First-principles data

Q: What does r2SCAN give for Cu3RhCo2Zr3Si6 (#22)?
A: The volume is 14.1 Å^3/atom.

Q: What does SevenNet-l3i5 (machine-learned potential) give for a neutral Au interstitial (Au_i) in AlAuCa (#62) (24-atom supercell, referenced to the pure elements)?
A: The E_form is 0.60 eV.

Task: estimate the GAM result for SnHgCu2S2Se2 (#1).
Answer: calculated band gap 0.00 eV

Task: estimate the optPBE-vdW result for coesite (SiO2) (#15).
Answer: formation enthalpy -2.93 eV/atom
Experiment gives it a formation enthalpy of -907.7 kJ/mol (298.15 K, lead borate solution calorimetry against quartz).

Task: estimate the r2SCAN result for ordered Cd0.25Hg0.75S (#215) (remark: doubtful).
Answer: formation enthalpy -0.34 eV/atom

Task: estimate the PBEsol result for the β-Po (0001) surface (12.6 Å thick film).
Answer: avg. NN distance r_NN 3.201 angstrom, film thickness t from the outermost nuclear positions 10.29 angstrom and shortest interatomic distance 3.141 angstrom

Q: What does PBEsol+DMFT give for Sb incorporated on the Mo sublattice (Sb_Mo) (site 1 of 2) in V2Mo2S3Te5 (#156) (substituted fraction x = 1/6)?
A: The highest long-lived on-site d-electron moment in the paramagnetic (PM) phase is 0.808 Bohr magnetons and the instantaneous d-shell moment (maximum over sites) is 2.030 Bohr magnetons.

Q: What does PBEsol give for a neutral Se-on-Hg antisite in HgZn2Se2Te (P3m1) (24-atom cell, from the pure elements)?
A: The E_form is 1.72 eV.

Task: estimate the HSE06 result for a film with its surfaces parallel to the (100) planes of In6Y (thickness ≈ 10 Å, Sn substituted for the outermost In).
Answer: workfunction 4.28 eV

Q: What does LDA give for a neutral Mg interstitial (Mg_i) in NiMg6O8 (#225) (30-atom supercell, referenced to the pure elements) (remark: doubtful: it includes the strain energy of another functional's geometry)?
A: The E_form is -3.51 eV.

Task: estimate the r2SCAN+D3(BJ) result for Bi4Sb2SeTe8 (Cm).
Answer: volume 33.8 Å^3/atom

Task: estimate the PET-OMat-S (machine-learned potential) result for W substituting for Mo in β-MoB2 (R-3m) (1 in 8).
Answer: substitutional energy 0.31 eV

Task: estimate the HSE06 result for O incorporated on the N sublattice (O_N) in Al2Ta4CN (#164) (substituted fraction x = 1/4).
Answer: density of states N(E) averaged over approximately E_F ± 0.4 eV 0.289 states/eV per atom

Task: estimate the HSE06 result for Se incorporated on the S sublattice (Se_S) (4-fold site) in AlAgS2 (#156) (25% Se doping).
Answer: unit-cell parameter a 3.571 angstrom, c-axis lattice parameter 6.929 angstrom, mean dopant-site bond length (CN = 4) 2.489 angstrom and ΔV_atom/V_atom 4.044 %

Task: estimate the PBEsol result for the In3Pd2 (11-20) surface (#164) (4.5 Å thick film).
Answer: workfunction 4.46 eV

Task: estimate the DD-RSH-CAM result for ZrHf2SiC4 (#156).
Answer: calculated widest band gap in the vicinity of the Fermi level 1.678 eV and calculated HOMO-LUMO gap 1.678 eV